Cl1 I1 Se1 (P1) / evGW0@r2SCAN / theoretical smallest direct gap 2.599 eV
N2 Si1 Sr1 (Cmce) / hybrid DFT (HSE06) / theoretical smallest direct gap 3.939 eV; vs experiment: N2 Si1 Sr1 (P21/c): optical gap = 4.2 eV (roughly, at an unstated temperature)
ZnSiN2 (I-42d), at 5 GPa / GW (G0W0@r2SCAN) / theoretical smallest direct gap 4.978 eV
RbAgSe (P63/mmc) / evGW@r2SCAN / theoretical smallest direct gap 1.031 eV
cesium thallium fluoride Cs3TlF4 (R3m), biaxially strained by +1% in the (0001) plane / TM / theoretical smallest direct gap 4.540 eV
scandium indium aluminum nitride Sc2InAl3N6 (P3m1) / optB86b-vdW / theoretical smallest direct gap 1.965 eV
Sr3CaO4 (Pm-3m), +1% uniaxial strain along [001] / RS-DDH / theoretical smallest direct gap 5.613 eV
C1 F5 N1 S2 (P-1), 4 GPa / PBE0 / theoretical smallest direct gap 5.076 eV
AuCuAl2Se4 (I-4), +3.38% shear strain between [100] and [001] / hybrid DFT (HSE06) / theoretical smallest direct gap 1.753 eV / energy relative to the unstrained cell 2.527 meV/atom / shear stress 1.052 GPa
niobium molybdenum oxide Nb2MoO8 (P1), (001) biaxial strain, ε_∥ = +2.4%, ε_⊥ = 0 / DFT-LDA / theoretical smallest direct gap 2.152 eV
Be6S5O (P31m), +1.6% biaxial strain in the (0001) plane, other dimensions held / hybrid DFT (HSE06) / theoretical smallest direct gap 4.963 eV
MgSO4 (I-4), -0.5% uniaxial strain along [001] / hybrid DFT (HSE06) / theoretical smallest direct gap 7.437 eV / energy relative to the unstrained cell -0.023 meV/atom / uniaxial stress, positive in tension -0.130 GPa
Al4 As4 Ga1 In1 P2 (Cm), (100) biaxial strain, ε_∥ = +3%, ε_⊥ = 0 / LC-ωPBE / theoretical smallest direct gap 6.492 eV
Bi1 Se3 Si1 (R-3) / HSE12 / theoretical smallest direct gap 1.524 eV
potassium silver zirconium fluoride KAgZrF6 (P312), 20 GPa / DFT (PBEsol) / theoretical smallest direct gap 2.182 eV
chalcopyrite beryllium silicon nitride, 5 GPa / DSH / theoretical smallest direct gap 5.722 eV
CdI2-type hafnium diselenide, biaxially strained by +1.5% in the (0001) plane / TASK / theoretical smallest direct gap 2.198 eV; vs experiment: unstrained HfSe2 (1T, P-3m1): smallest direct gap = 2.02 eV (reflectivity)
C4 Si3 Ti1 (Amm2) / DD-r2SCANH / theoretical smallest direct gap 2.555 eV
zirconium tin sulfide ZrSnS4 (I-4) / hybrid DFT (HSE06) / theoretical smallest direct gap 2.551 eV
barium gold arsenide Ba2AuAs (Fm-3m) / evGW0@r2SCAN / theoretical smallest direct gap 1.279 eV
Sn2PbSi (C2), on the lattice of Sn2GeSi / HISS (remark: doubtful) / theoretical smallest direct gap 0.621 eV
hafnium zirconium titanium sulfide HfZrTi2S8 (P3m1), -1% axial strain in the [11-20] direction / revTPSS / theoretical smallest direct gap 0.491 eV
Cs2Li2OIBr (I4mm) / r2SCAN+D3(BJ)-ATM / theoretical smallest direct gap 2.141 eV
orthorhombic SiSe2 (Ibam), at 0.5 GPa / rev-vdW-DF2 (remark: doubtful: two programs disagree under rev-vdW-DF2) / theoretical smallest direct gap 1.602 eV
sodium indium gallium oxide Na3In2GaO6 (P-31m), -1% axial strain in the [0001] direction / DFT-LDA / theoretical smallest direct gap 2.259 eV
RbLiZnO2 (P3m1) / DD-r2SCANH / theoretical smallest direct gap 4.517 eV
Ta2O5 (Pmmn), -1.5% uniaxial strain along [010] / GW (G0W0@r2SCAN) / theoretical smallest direct gap 4.648 eV; vs experiment: unstrained Ta2O5 (Amm2): band gap = 4.0 eV (powder, diffuse reflectance)
ordered Ga0.75Al0.25N (P-43m), +1.6% [001] uniaxial strain, lateral dimensions fixed / vdW-DF / theoretical smallest direct gap 2.466 eV; vs experiment: Ga0.75Al0.25N (alloy, P63mc): band gap = 3.95 eV (film, 106 nm, 300 K, spectroscopic ellipsometry)
ordered In2Se2.5S0.5 (Cm), -1.2% axial strain in the [010] direction / SOGGA11 / theoretical smallest direct gap 1.173 eV
Al2 As3 In5 P4 (R3m) / DFT (r2SCAN) / theoretical smallest direct gap 0.974 eV
Al1 As2 Ga2 P1 (Imm2) / hybrid DFT (HSE06) / theoretical smallest direct gap 2.042 eV
GaAl3P3As (Pm) / DD-RSH-CAM / theoretical smallest direct gap 2.377 eV